At the HSEsol level, Mn2Zr2CSn2 (I4/mmm) (in the Mn2Zr2CGe2 lattice) (remark: doubtful: the run may have ended in a false, metastable or unconverged electronic or spin state) shows a total magnetic moment per atom of 0.57 μB/atom.

At the hybrid DFT (HSE06) level, ordered ZnSn0.5Si0.5As2 (I-4) (remark: doubtful: it includes the strain energy of another functional's geometry) shows a formation energy from the elements of -0.27 eV per atom.

According to DFT-PBEsol, PdNi2B (Cmcm) (-1% (001) biaxial strain) has a cell volume per atom of 10.1 A^3/atom.

According to DFT (LDA), cubic Cu3N (-1.6% (110) biaxial strain) has a cell volume per atom of 12.8 A^3/atom. Experimentally, unstrained Cu3N (Pm-3m) has a volume of 13.87 Å³/atom (diffraction).

At the PET-MAD-S 1.6 (machine-learned potential) level, beta-HgS (F-43m) (remark: doubtful: it includes the strain energy of another functional's geometry) shows a formation energy from the elements of -0.23 eV per atom. When it is measured, the formation enthalpy is -53.6 kJ/mol (metacinnabar, 298.15 K).

At the DFT (r2SCAN) level, BiNiO3 (R-3c) shows a cell volume per atom of 11.0 A^3/atom.

At the MACE-MPA-0 (machine-learned potential) level, Ga4NP3 (P3m1) ([1-100] axis strained uniaxially by +1%) shows a cell volume per atom of 18.7 A^3/atom.

According to DFT (r2SCAN), Sc5IrIn4 (P4/mmm) has a unit-cell parameter a of 3.212 Å, a cell length c of 20.60 Å, a ρ_calc of 6.848 g/cm3 and an average nearest-neighbor distance ⟨dNN⟩ of 3.020 Å.

According to DFT (LDA), CaV2In4 (I4/mmm) (remark: not the ground state) has a total magnetic moment per atom of 0.04 μB/atom.

At the DFT-PBEsol level, cubic double perovskite Sr2AlNbO6 ([111] axis strained uniaxially by +2.4%) shows a strain energy of 5.953 meV/atom and a uniaxial stress (+ tensile, − compressive) of 6.735 GPa.

At the DFT (r2SCAN) level, Ir2Ni2Cu2AlGa5 (I4mm) shows a DOS within ~0.4 eV of EF of 0.290 states/eV per atom.

According to DFT (r2SCAN), CoPt2Cu (P4/mmm) has a total magnetic moment per atom of 0.65 μB/atom.

At the DFT (LDA) level, K2RbAsF6 (Fm-3m) shows a calculated E_gap of 3.44 eV.

At the r²SCAN+D3(BJ)-ATM level, Ba2Si3O8 (P21) (+0.75% biaxial strain in the (001) plane) shows a strain energy of 0.587 meV/atom and an avg. in-plane stress (+ = tension) of 0.794 GPa.

At the r²SCAN+SOC level, Al2TaC2 (Immm) (under 1.5 GPa pressure) shows a cell volume per atom of 11.8 A^3/atom.

According to DFT (r2SCAN), BaAuGa2 (Cmcm) (in the BaCuGa2 lattice) has a bulk modulus B0 of 75 GPa.

According to DFT-PBEsol, ordered Rb1.5K0.5ZnPb (Pm) has a bulk modulus B0 of 13 GPa.

According to HISS, Ni3Zn2PtCu9 (Cm) has a DOS within ~0.4 eV of EF of 0.313 states/eV per atom.

At the PET-OMat-S (machine-learned potential) level, MgCu2SiS2TeSe (P1) shows a cell volume per atom of 21.9 A^3/atom.

At the DFT (r2SCAN) level, Hf6Zn4InPb (I4/mmm) (+2% (001) biaxial strain) shows a unit-cell parameter a of 4.447 Å, a cell length c of 23.68 Å, a ρ_calc of 11.73 g/cm3, an average nearest-neighbor distance ⟨dNN⟩ of 2.894 Å, a shortest Pb–neighbor distance in the first coordination shell of 3.145 Å and a distance from Pb to its farthest first-shell neighbor of 3.222 Å.

At the PET-OMat-S (machine-learned potential) level, Pt3PdGe4 (Pm) shows a GH of 45.54 GPa, an aggregate Young's modulus Y (VRH) of 123.0 GPa, a Poisson's ratio (Voigt–Reuss–Hill average) of 0.351, a vL (polycrystal) of 4.041 km/s, an isotropic aggregate VS of 1.937 km/s and an elastic-constant Debye temperature TD of 253.2 K.

According to DFT (r2SCAN), CsY5S8 (C2/m) has a unit-cell parameter a of 20.40 Å, a cell length b of 4.000 Å, a cell length c of 9.721 Å, a ρ_calc of 3.601 g/cm3, an average nearest-neighbor distance ⟨dNN⟩ of 2.756 Å and a cell angle beta (conventional cell) of 104.1 degrees.

According to DFT-PBEsol, Zn4Pb3Se3Te4 (R3m) has a formation energy from the elements of -0.32 eV per atom.

At the DFT (r2SCAN) level, ordered W0.5Mo0.5Pd2 (P4/mmm) ([001]–[110] shear strain: +1.5%) shows an average nearest-neighbor distance ⟨dNN⟩ of 2.731 Å, a shortest Mo–neighbor distance in the first coordination shell of 2.729 Å and a distance from Mo to its farthest first-shell neighbor of 2.757 Å.

According to r²SCAN+D3(BJ), Rb2KCu3As2 (R-3m) has an effective mass of electrons of 0.47 m_0.

At the DFT (r2SCAN) level, ZrHfSi (I4/mmm) shows a C33 of 286.9 GPa, a C44 of 79.26 GPa, a Poisson's ratio (Voigt–Reuss–Hill average) of 0.283, a vL (polycrystal) of 5.047 km/s, an isotropic aggregate VS of 2.776 km/s and an elastic-constant Debye temperature TD of 344.1 K.

At the DFT (r2SCAN) level, ordered Sr0.5Ca0.5Sn2 (P2/m) (in the BaSrSn4 lattice) shows an average nearest-neighbor distance ⟨dNN⟩ of 3.099 Å and an average of the 6 shortest interatomic distances from the Ca site of 3.391 Å.

According to PBEsol+DMFT, Fe (Fm-3m) (+1.2% shear strain between [001] and [110]) has a long-time d-shell moment in the paramagnet (maximum over sites) of 0.597 Bohr magnetons, a maximum instantaneous local moment of a d shell of 1.905 Bohr magnetons and a quasiparticle mass renormalization of 1.866.

At the DFT-PBEsol level, ZrMoSn2S8 (C2/m) shows a cell volume per atom of 22.3 A^3/atom.

According to DFT-PBEsol, B5P2AsSb2 (Imm2) has a bulk modulus B0 of 134 GPa.

According to DFT (LDA), CuInSeS (Cc) (P1 chemical order, 67% hetero-pairs) (remark: doubtful: it includes the strain energy of another functional's geometry) has an energy relative to the Cc ordering of 0.061 meV/atom.

According to LAK, Ba2AgAl2O6 (C2/m) (remark: doubtful: it includes the strain energy of another functional's geometry) has a formation energy from the elements of -2.64 eV per atom.